| Compound | Space group | Method | Remark | Computed bandgap energy [eV] | lab value |
|---|---|---|---|---|---|
| MgZrF6 | Fm-3m | DFT-HSE06 | - | 9.14 | - |
| Ag2PtF6 | P-31m | DFT-HSE06 | - | 3.45 | - |
| MgCoF6 | R-3 | DFT-r2SCAN | - | 1.21 | - |
| Cu2Ga2Te3Se | C2 | DFT-HSE06 | - | 1.30 | - |
| SnO2 | Fdd2 | DFT-HSE06 | - | 3.52 | SnO2 (rutile, P42/mnm): band gap = 3.8 eV (powder, UV-vis-NIR diffuse reflectance) |
| BiTiNbO6 | Pna21 | DD-r2SCANH with spin-orbit coupling | - | 3.78 | - |
| Sm2Mn2O7 | Fd-3m | DFT-HSE06 | 4f levels left out | 2.45 | - |
| BaDy2O4 | Pnma | DFT-r2SCAN | 4f levels left out | 3.78 | - |
| Zr3TaN2 | P4/nmm | DFT-r2SCAN | - | 0.00 | - |
| SrCa3Sn4O12 | Pm | DFT-r2SCAN | - | 3.04 | - |
| RbAg2AsS4 | I222 | r2SCANh | - | 1.77 | - |
| zinc-blende GaAs | F-43m | DD-r2SCANH with spin-orbit coupling | - | 1.34 | band gap = 1.42 eV (sphalerite, 298 K) |
| TiGeO4 | I41/amd | DFT-HSE06 | - | 4.34 | - |
| orthorhombic SrZrO3 | Pnma | DFT-HSE06 | - | 5.31 | - |
| NdIr3B2 | P6/mmm | DFT-r2SCAN | 4f levels left out | 0.00 | - |
| MgCdZn2Te4 | I-4 | DFT-r2SCAN | - | 1.88 | - |
| BaSr2Ag4 | Immm | DFT-r2SCAN | - | 0.00 | - |
| K2CuCl5 | I4mm | DFT-HSE06 | - | 1.10 | - |
| PrHfSbO6 | P312 | DFT-r2SCAN | 4f levels left out | 4.10 | - |
| Cr8O21 | P1 | DFT-HSE06 | - | 2.53 | - |
| Cu2MgGeTe4 | I-4 | DFT-HSE06 | - | 0.64 | - |
| AgGa2AsTe2 | I-4m2 | r2SCAN+rVV10 | - | 0.28 | - |
| CdInAsS | R3m | DFT-HSE06 | - | 0.89 | - |
| Mg2C | Fm-3m | DFT-HSE06 | - | 1.40 | - |
| LiSrVF6 | P-31c | DFT-HSE06 | - | 3.71 | - |
| Zn2V3O8 | P63mc | r2SCAN+U | - | 0.87 | - |
| chalcopyrite AgGaS2 | - | DFT-HSE06 | - | 2.29 | band gap = 2.68 eV (chalcopyrite) |
| HgCd3S4 | P-43m | DD-RSH-CAM with spin-orbit coupling | - | 2.09 | - |
| pyrochlore La2Hf2O7 | - | G0W0 with spin-orbit coupling | - | 6.40 | La2Hf2O7 (pyrochlore, Fd-3m): optical gap = 5.55 eV (film, indirect, annealed at 950 C, transmittance Tauc plot) |
| Dy2O2(SO4) | C2/c | DFT-HSE06 | 4f levels left out | 7.09 | - |
| Ba3SrO4 | Pm-3m | r2SCANh | - | 3.25 | - |
| Y4ZnGa3 | Pmm2 | DFT-r2SCAN | - | 0.00 | - |